Simulation summary

DFT-PBEsol gives TiCuAl₂ in Imm2, orthorhombic (under uniaxial strain of +1.5% in the [010] direction) a density of states N(E) averaged over approximately EF ± 0.2 eV of 0.845 states/eV per atom, an average Fermi velocity of 3.451 10⁵ m/s, a strain energy of 2.019 meV atom⁻¹ and a uniaxial tensile stress (negative in compression) of 2.921 GPa. optB86b-vdW gives KThCuS₃ in Cmcm, orthorhombic a theoretical Eg of 2.01 eV. When it is measured, the optical gap is 2.95 eV (at an unstated temperature, by optical spectroscopy).